Simulation summary

SG4 gives cubic intermetallic Rh<sub>3</sub>In (space group Pm-3m, cubic) (remark: without LO-TO splitting) a top optical phonon of 226 cm⁻¹.

HSE06 predicts that Ta2O5 (space group C2/m) (at 6 GPa) has a calculated smallest direct gap of 3.629 eV. Measurements on Ta2O5 (Amm2) at ambient pressure find a band gap of 4.0 eV (powder, diffuse reflectance).

r2SCAN+rVV10+SOC predicts that In3P2N (space group P3m1) has a volume of 21.9 Å³ per atom.

r²SCAN gives tetragonal intermetallic Fe<sub>3</sub>CoMn<sub>2</sub> (space group P4/mmm, tetragonal) (at 5 GPa) (remark: doubtful) a calculated band gap of 0.00 eV.

MGGAC gives B3P2Sb (space group P3m1) (+1.5% biaxial strain in the (0001) plane, other dimensions held) a calculated smallest direct gap of 1.987 eV.

rMS-RPBEl gives orthorhombic intermetallic HfPtZn (space group Cmcm, orthorhombic) an energy of formation of -0.88 eV per atom.

HSE06 predicts that cubic intermetallic PtAg<sub>3</sub> (space group Pm-3m, cubic) (+2% uniaxial strain along [111]) has a volume of 17.0 Å³ per atom.

rev-vdW-DF2 predicts that cubic ordered Sr<sub>0.75</sub>Ba<sub>0.25</sub>S (space group Pm-3m, cubic) has a bulk modulus of 49 GPa.